Calculated properties

| Formula | Symmetry | System | experiment | Method | Remark | Result |
|---|---|---|---|---|---|---|
| K7BaPdTa7O24 | #160 | - | - | r2SCANh | - | total magnetic moment per atom 0.00 Bohr magnetons per atom |
| Ir4BeB3(101) slab | #140 | - | - | PBEsol | - | surface energy 1.86 J/m² |
| Hf3CO4 | R-3m | - | - | r²SCAN | - | modulus of rigidity (G) 122 GPa; modulus of elasticity 315 GPa |
| Zr5In7Ga5Sn3(041) slab | #66 | - | - | r²SCAN | - | surface energy 1.06 J/m² |
| cubic SrZrO3 | Pm-3m | (110) surface | - | r²SCAN | - | surface energy 1.17 J/m² |
| ThCo3 | #194 | - | - | r²SCAN | - | mean atomic volume 15.3 Å³ per atom |
| PdXe35 | P-6m2 | (10-13) surface | - | r2SCAN+rVV10 | perhaps lowered by a distortion | surface energy 0.03 J/m² |
| Ta3Nb2O11ClF | #1 | - | - | r2SCAN+D4 | - | area-normalized exfoliation energy 5.8 meV Å⁻²; E_exf (no vdW term) 1.1 meV Å⁻² |
| MgInSnAs3(100) slab | #44 | - | - | r2SCAN+rVV10 | - | surface energy 0.77 J/m² |
| Y5ZrAl3Si6 | Imm2 | - | - | r²SCAN | - | heat of formation -0.78 eV per atom |
| bismuth orthoborate (BiBO3) | #19 | - | BiBO3 (P21/c): volume 13.07 Å³/atom (diffraction) | HSEsol | - | mean atomic volume 12.7 Å³ per atom |
| Nd3Ac5O12 | #156 | vacancy on the O sublattice (V_{O}) | - | r2SCAN, against HSE06's band edges | 4f levels left out | donor transition level below the conduction band minimum 1.02 eV |